Simulation summary

HSE12s run on (100)-oriented RbKCaH4 surface in I4mm, tetragonal, thickness t = 6.6 Å (remark: doubtful: it includes the strain energy of another functional's geometry) finished: surface energy = 0.28 J/m²
DFT-HSE06 run on ZrNb2CN2 in P-3m1, trigonal finished: computed band gap = 0.00 eV
DFT-PBEsol run on GaN, selenium on the gallium site, 1 out of 18 finished: computed gap between filled and empty levels = 0.080 eV
MACE-MPA-0 (machine-learned potential) run on LaPtRhGe2 in P4/nmm, tetragonal finished: bulk modulus = 113 GPa
DFT (LDA) run on KBiSTe in R3m, (11-20) surface, 4.3 Å film finished: computed band gap = 1.92 eV
r2SCAN+rVV10 run on Mg2Rh2Al in P4/mbm, tetragonal (remark: doubtful: it includes the strain energy of another functional's geometry) finished: formation energy = -0.63 eV per atom
HISS run on (11-20)-oriented delafossite ScCuO2 surface in R-3m, rhombohedral, thickness t = 4.8 Å finished: computed band gap = 3.83 eV [observed: bulk ScCuO2 (3-layer polytype, R-3m): optical gap = 3.88 eV (powder, UV-vis absorption spectra)]
DFT-HSE06 run on (10-11)-oriented Ni4Zn surface in R-3m, rhombohedral, thickness t = 4.3 Å (remark: doubtful: it includes the strain energy of another functional's geometry) finished: surface energy = 1.45 J/m²
DFT-PBEsol run on InI2, (001) film, about 11 Å thick finished: electron affinity = 4.21 eV
DD-r2SCANH run on Ba2CaSnTe4 in P2/m, monoclinic, neutral calcium monovacancy, calculated in a cell of 32 atoms finished: computed widest gap near the Fermi level = 2.175 eV
DFT-HSE06 run on ordered AlP0.75As0.25 in Pmm2, orthorhombic, gallium on the aluminum site (next to 4 P), 1 out of 16 finished: computed widest gap near the Fermi level = 2.056 eV, computed gap between filled and empty levels = 2.056 eV
DFT-PBEsol run on CaOBr, ultrathin sheet finished: computed widest gap near the Fermi level = 2.907 eV, computed gap between filled and empty levels = 2.907 eV